crystal  symmetry  system  method  result  expt.
hexagonal Mo3NbS8  P-6m2  -  LDA  density of states N(E) averaged over approximately EF ± 0.4 eV 0.201 states/eV per atom  -
rhombohedral KAsF6 (potassium hexafluoroarsenate)  R-3  -  r²SCAN  atomic volume 13.8 Å3/atom  volume = 14.17 Å³/atom (291 K, diffraction)
trigonal CaAl2Ge2  P-3m1  uniaxial [0001] strain of +1.6%  PET-OMAD-S (machine-learned potential)  atomic volume 21.4 Å3/atom  unstrained CaAl2Ge2 (P-3m1): volume = 21.68 Å³/atom (293 K, diffraction)
monoclinic ordered Ge0.75Si0.25O2  C2/m  [001] axis strained by -2.4%, remaining dimensions unchanged  HSE06@PBE  computed energy band gap 4.61 eV  -